DFT results

At the DFT (r2SCAN) level, the (010) surface of demicheleite-(I) (BiSI) (space group Pnma) (4.2 Å film) shows an ionization potential (IP) of 6.66 eV. Experimentally, BiSI (Pnma) has an ionisation energy of 6.1 eV (approximate; BiOI contamination observed on sample surface).
At the DFT-PBE level, monoclinic Na$_4$ZrCO$_6$ (space group C2) shows a theoretical direct gap E$_g$,dir of 3.593 eV.
According to SevenNet-0 (machine-learned potential), tetragonal SnSi$_2$Ge$_3$ (space group I-4m2) has a volume per atom of 24.1 Å3/atom.
According to SCAN, a neutral missing carbon atom (VC) (next to 2 Nb and 3 Ta) in hexagonal TaNbC$_2$ (space group P-6m2) (32-atom cell, μ$_i$ = μ$_i$(pure element)) (remark: doubtful: it includes the strain energy of another functional's geometry) has a formation energy E$_f$ of 1.87 eV.
According to PET-OMAD-S (machine-learned potential), W2MoGe2Si4 (space group Fmm2) has a min. optical phonon freq. at Γ (imag. as negative) of 127.2 cm^-1.
According to SevenNet-l3i5 (machine-learned potential), monoclinic GeSi$_4$ (space group C2/m) has a formation energy of 0.01 eV per atom.
At the DFT-PBEsol level, the rutile TiO$_2$ (1 1 0) surface (space group P4$_2$/mnm) (film thickness 13.0 Å) shows a conduction band minimum below the vacuum level of 5.37 eV. In the lab, TiO2 (rutile, P42/mnm) shows an electron affinity of 3.9 eV (approximate).
According to DFT-PBE, epsilon-Ti$_2$N (space group P4$_2$/mnm) has a lattice parameter along the a axis of 4.953 Å and a unit-cell parameter c of 3.034 Å. In experiments on it, a = 4.945, c = 3.034 Å (database).
At the DFT-PBE level, Na2MnCl4 (space group Pbam) shows a largest atomic spin magnetic moment of 4.465 μ_B.
At the SCAN level, neutral interstitial germanium ($\mathrm{Ge_{i}}$) in rhombohedral Ge$_5$Si (space group R3) (silicon-rich, 24 atoms/cell) (remark: doubtful: it includes the strain energy of another functional's geometry) shows a formation energy E$_f$ of 2.89 eV.
According to DFT-PBE, monoclinic AuCo$_3$Sn$_4$ (space group P2/m) has a density of states N(E) averaged over approximately E$_F$ ± 0.4 eV of 0.737 states/eV per atom.
According to PBE0@PBE, the (110) surface of thortveitite-type In2Ge2O7 (space group C2/m) (15.7 Å film) has a conduction band minimum below the vacuum level of 5.05 eV.